Simulation summary

Task: estimate the LDA+SOC result for BAlAs2 [P-3m1].
Answer: DOS within ~0.2 eV of EF 0.366 states/eV per atom and mean magnitude of the group velocity on the Fermi surface 8.797 10⁵ m/s

Q: What does revPBE give for LuMg3 [Pm-3m]?
A: The calculated bandgap energy is 0.00 eV.

Q: What does PBE give for Ru2Nb3N5 [R-3m] (at 9 GPa)?
A: The calculated bandgap energy is 0.00 eV.

Task: estimate the RPBE result for ordered Mg0.75Cd0.25 [Pm-3m] (under uniaxial strain of +2.4% in the [001] direction) (remark: without LO-TO splitting).
Answer: highest-frequency Γ mode without LO–TO splitting 243 cm-1

Q: What does PET-MAD-S 1.6 (machine-learned potential) give for 2H-carborundum (ε = +2.4% along [1-100], all other strain components zero)?
A: The strain energy Es is 8.393 meV per atom and the uniaxial stress σ (positive in tension) is 10.66 GPa.

Q: What does PBEsol give for ordered Ta0.5Nb0.5P [Pc] ((001) plane strained biaxially by -1%)?
A: The min. optical phonon freq. at Γ (imag. as negative) is 139.5 cm-1.

Q: What does PBE give for ZrNbN2 [P3m1] (+6.75% shear strain between [11-20] and [1-100])?
A: The mean nearest-neighbour (NN) spacing is 2.199 Å, the minimum distance from Nb to its nearest neighbors is 2.171 Å and the longest Nb bond length in the first coordination shell is 2.291 Å.

Q: What does PBEsol give for Ni3Sn4 [C2/m] ((010) plane strained biaxially by -0.8%)?
A: The DOS within ~0.2 eV of EF is 0.404 states/eV per atom, the strain energy Es is 1.470 meV per atom and the mean in-plane stress (negative in compression) is -1.614 GPa.

Task: estimate the GFN1-xTB (tight binding) result for Mo3ReS8 [P-6m2] (remark: doubtful: it relaxed to a cell whose proportions differ from the given one's by over 8%).
Answer: compression modulus 54 GPa

Q: What does SevenNet-l3i5 (machine-learned potential) give for BaPbTi2O6 [P4mm]?
A: The heat of formation is -2.69 eV per atom.

Q: What does PBEsol give for LiCaSnNbO6 [F-43m]?
A: The min. optical phonon freq. at Γ (imag. as negative) is -209.3 cm-1.

Task: estimate the r2SCAN+rVV10 result for HfS3 [P21/m] (+1.5% biaxial strain in the (001) plane).
Answer: conduction-band effective mass 0.66 m_0

Task: estimate the MACE-MPA-0 (machine-learned potential) result for Sr2ZrTaO6 [P4/mmm] (remark: without LO-TO splitting).
Answer: highest-frequency Γ mode without LO–TO splitting 659 cm-1

Task: estimate the PET-OMat-S (machine-learned potential) result for K3As [Fm-3m] (-1% biaxial strain in the (110) plane).
Answer: strain energy Es 0.695 meV per atom and mean in-plane stress (negative in compression) -0.329 GPa

Task: estimate the LDA result for RhAuPb4 [I422] ((001) plane strained biaxially by +2%).
Answer: DOS within ~0.2 eV of EF 0.511 states/eV per atom, strain energy Es 7.520 meV per atom and mean in-plane stress (negative in compression) 2.616 GPa

Task: estimate the PBE+U result for CoNi3Mn4O12 [C2/m].
Answer: unit-cell edge length a 10.27 Å, unit-cell edge length b 7.302 Å, length of lattice vector c 7.252 Å and angle between the a and c axes of the conventional cell 134.7 °

Q: What does PBEsol give for ZrTi2Nb2N5 [R3m] (-3.6% uniaxial strain along [0001], other dimensions held)?
A: The strain energy Es is 19.87 meV per atom and the uniaxial stress σ (positive in tension) is -17.40 GPa.

Q: What does SevenNet-l3i5 (machine-learned potential) give for Ta3Hf3C2N [P3]?
A: The compression modulus is 195 GPa.

Q: What does PBEsol give for GeHfO4 [P2_1/m] (under uniaxial strain of +1.5% in the [100] direction) (remark: doubtful: the cell may not be fully relaxed)?
A: The conduction-band effective mass is 0.65 m_0.

Task: estimate the HSE06 result for PbSiP2 [P3m1].
Answer: calculated bandgap energy 0.90 eV

Q: What does PET-MAD-S 1.6 (machine-learned potential) give for B1 indium(III) nitride?
A: The compression modulus is 187 GPa.
In experiments on InN (Fm-3m), the bulk modulus is 170 GPa.

Q: What does PET-OMAD-S (machine-learned potential) give for Li2BiNbO6 [R-3]?
A: The elastic stiffness coefficient c44 is 82.83 GPa, the Poisson's ratio (Hill) is 0.250, the longitudinal sound speed in the polycrystalline material is 5.914 km/s, the polycrystalline transverse sound velocity is 3.413 km/s and the Debye temperature derived from elastic moduli is 503.9 K.

Q: What does PET-OMat-S (machine-learned potential) give for AlBP2 [P1] (atomic ordering with P1 symmetry)?
A: The heat of formation is -0.26 eV per atom.

Task: estimate the PBE result for Sr2TiNbO6 [I4/m].
Answer: unit-cell edge length a 5.646 Å, length of lattice vector c 8.027 Å, ρ_calc 5.347 g/cm^3, mean nearest-neighbour (NN) spacing 2.139 Å, minimum distance from Nb to its nearest neighbors 2.014 Å and longest Nb bond length in the first coordination shell 2.016 Å